Hf3Te2 (I4/mmm) / r2SCAN+D4 / density 10.43 g/cm³ / energy above competing phases -35 meV/atom / states at Fermi level 0.37 per eV per atom
beryllium carbonate (BeCO3) (Ama2) / DD-RSH-CAM / calculated excess of the least direct gap over the band gap by DD-RSH-CAM 0.34 eV
NiRhF7 (C2221) / r2SCAN+U / largest atomic moment 1.76 μB / magnetisation 0.00 T / lead of parallel spins over the best other order -7 meV per magnetic atom
cubic europium(II) fluoride / DFT-PBE / volume 16.9 Å³ per atom; vs experimental value: volume = 16.23 Å³/atom (diffraction)
iron vanadate-II / r2SCAN+U+rVV10 / magnetic moment 0.00 μB per atom
U3ZrSb5 (P63/mcm) / r2SCAN+rVV10 / largest atomic moment 2.52 μB / magnetisation 0.40 T / size of the spin polarisation at Fermi level 72 % / lead of parallel spins over the best other order 7 meV per magnetic atom
WFeSi (Cmcm), spin polarisation off / DFT-r2SCAN / bulk modulus 307 GPa
HfMnFeAl (F-43m) / DFT-r2SCAN (remark: the magnetic order is undecided) / largest atomic moment 3.41 μB / magnetisation 0.79 T / size of the spin polarisation at Fermi level 37 %